Computed values

AuCuBr6 (R-3), -3% biaxial strain in the (0001) plane
functional: GGA-PBEsol
energy relative to the unstrained cell: 2.689 meV/atom
mean in-plane stress, positive in tension: -0.527 GPa

intermetallic CoAgCu<sub>3</sub> (R3m), -3% biaxial strain in (0001), no Poisson relaxation
functional: EAM (force field)
energy relative to the unstrained cell: 21.21 meV/atom
mean in-plane stress, positive in tension: -9.406 GPa

intermetallic Ta<sub>3</sub>W<sub>2</sub> (I4/mmm)
functional: HSE
bulk modulus: 242 GPa
expt.: Ta0.6W0.4 (alloy, Im-3m): bulk modulus = 237.9 GPa (298 K, ultrasonic pulse superposition)

HfMoS<sub>2</sub>Te<sub>2</sub> (P3m1)
functional: rev-vdW-DF2
volume: 23 Å³/atom

CsPbSiO<sub>3</sub>F (P-6m2), with the lattice vectors of CsPbCO<sub>3</sub>F
functional: M05-2X
theoretical smallest direct gap: 7.687 eV

Fe4LuBaO7 (I-4, #82)
functional: GGA-PBEsol
formation energy: -1.8 eV/atom

C<sub>26</sub>H<sub>10</sub>N<sub>4</sub>Te<sub>4</sub> (P-1)
functional: HISS+SOC
theoretical smallest direct gap: 0.647 eV

rock-salt zinc(II) oxide (Fm-3m), -1% uniaxial deformation along [111]
functional: r²SCAN
remark: doubtful
hole mass (harmonic mean over directions): 0.779 m_e
expt.: unstrained ZnO (wurtzite, P63mc): hole mass = 0.58 m_e

intermetallic Ir<sub>7</sub>Ni<sub>2</sub> (P-31m)
functional: HSE
volume: 13 Å³/atom

Heusler MnCo<sub>2</sub>Sn, +2% uniaxial deformation along [110]
functional: HSE
magnetic moment: 1.5 μB/atom
expt.: unstrained MnCo2Sn (Fm-3m): saturation moment per atom = 1.27 μB

hafnium zirconium vanadium sulfide HfZr<sub>2</sub>VS<sub>8</sub> (C222)
functional: GGA-PBEsol
density: 4.329 g/cm³
mean distance to the nearest neighbour: 2.425 Å
lattice constant a: 6.993 Å
lattice constant b: 10.48 Å
lattice constant c: 6.998 Å
mean distance from the V site to its 6 nearest neighbours: 2.390 Å

zinc lead sulfide Zn<sub>3</sub>Pb<sub>5</sub>S<sub>8</sub> (Pm)
functional: r²SCAN
electron effective mass: 0.41 m_e

lead mercury telluride Pb<sub>3</sub>HgTe<sub>4</sub> (P4/mmm)
functional: r²SCAN
lattice constant a: 4.548 Å
lattice constant c: 12.90 Å
density: 8.289 g/cm³
mean distance to the nearest neighbour: 3.187 Å

In<sub>3</sub>Ga<sub>2</sub>BN<sub>6</sub> (P3m1)
functional: PET-OMAD-S (machine-learned potential)
lowest optical phonon at the zone centre (negative if imaginary): -140.5 cm⁻¹

chromium nickel telluride CrNi<sub>3</sub>Te<sub>4</sub> (R3m), parallel (FM) spin order
functional: DFT-LDA
magnetic moment: 0.2 μB/atom

lithium germanide LiGe<sub>2</sub> (R-3m)
functional: GGA-PBEsol
remark: without LO-TO splitting
highest zone-center phonon: 393 cm-1

barium erbium cobalt oxide BaEr<sub>2</sub>CoO<sub>5</sub> (Immm)
functional: GGA-PBEsol
density: 8.629 g/cm³
mean distance to the nearest neighbour: 2.178 Å
lattice constant a: 3.624 Å
lattice constant b: 5.715 Å
lattice constant c: 11.35 Å
mean distance from the Co site to its 2 nearest neighbours: 1.812 Å
expt.: a = 3.734, b = 5.77, c = 11.421 Å (single crystal, single-crystal X-ray diffraction, on the paper's own axes)

cobalt manganese titanium oxide CoMn<sub>2</sub>TiO<sub>6</sub> (R3)
functional: GGA-PBEsol
remark: without LO-TO splitting
highest zone-center phonon: 608 cm-1

Be8HfZr3 (Fmmm)
functional: PBEsol+SOC
formation energy: -0.2 eV/atom

C12H10Cl2HgN2O4 (P-1), -3% biaxial strain in the (001) plane
functional: rVV10
remark: doubtful
hole mass (harmonic mean over directions): 1.967 m_e

vanadium dioxide (VO<sub>2</sub>) (I4<sub>1</sub>/amd)
functional: BEEF-vdW
formation energy: -2.3 eV/atom
expt.: V2O4 (P21/c): formation enthalpy = -342 kcal/mol, or -2.47 eV/atom (298 K)

tungsten vanadium selenide WVSe<sub>4</sub> (Cmm2), with the lattice vectors of WMoSe<sub>4</sub>
functional: PBEsol+DMFT
largest lasting moment of a d shell in the paramagnet: 0.411 μB
largest instantaneous moment of a d shell: 1.856 μB
mass enhancement of the quasiparticles: 1.294

CsCl-type strontium telluride (Pm-3m), at 2 GPa
functional: GGA-PBEsol
remark: doubtful: the gap is so narrow that the bands may be inverted
electron effective mass: 0.35 m_e

NpSO<sub>5</sub>, two-dimensional crystal
functional: N12
magnetic moment: 0.1 μB/atom